Task: estimate the r²SCAN result for TiHfCN (P4/mmm) (-1.6% uniaxial strain along [001]).
Answer: volume 11 Å³/atom

Task: estimate the PET-OMAD-S (machine-learned potential) result for orthorhombic TiNiSi (Pnma) (-1% biaxial strain in the (001) plane).
Answer: volume 13 Å³/atom
When unstrained TiNiSi (Pnma) is measured, the volume is 13.19 Å³/atom (diffraction).

Task: estimate the PET-OMat-S (machine-learned potential) result for La2MoO6 (#162).
Answer: volume 15 Å³/atom
In experiments on La2MoO6 (I-42m), the volume is 14.85 Å³/atom (diffraction).

Q: What does GFN1-xTB (tight binding) give for SnSi3CGe3 (Cm)?
A: The volume is 20 Å³/atom.

Q: What does r²SCAN give for bct Sn (I4/mmm)?
A: The volume is 27 Å³/atom.
In the lab, Sn (I4/mmm) shows a volume of 29.51 Å³/atom (diffraction).

Q: What does r²SCAN give for ScYN2 (#123)?
A: The volume is 13 Å³/atom.

Q: What does PBE give for BaSrTi2O6 (P4/mmm)?
A: The volume is 13 Å³/atom.

Q: What does PBE give for HfZrGe2O8 (#82)?
A: The volume is 11 Å³/atom.

Q: What does PET-OMat-S (machine-learned potential) give for BAlP2 (#115)?
A: The volume is 16 Å³/atom.

Task: estimate the rVV10 result for Sn2NbMo2S10 (#164).
Answer: volume 21 Å³/atom

Task: estimate the CHGNet 0.3.0 (machine-learned potential) result for NiAlF5 (#12).
Answer: volume 12 Å³/atom

Task: estimate the r²SCAN result for tellurobismuthite (bismuth telluride).
Answer: volume 34 Å³/atom
In experiments on Bi2Te3 (R-3m), the volume is 33.87 Å³/atom (diffraction).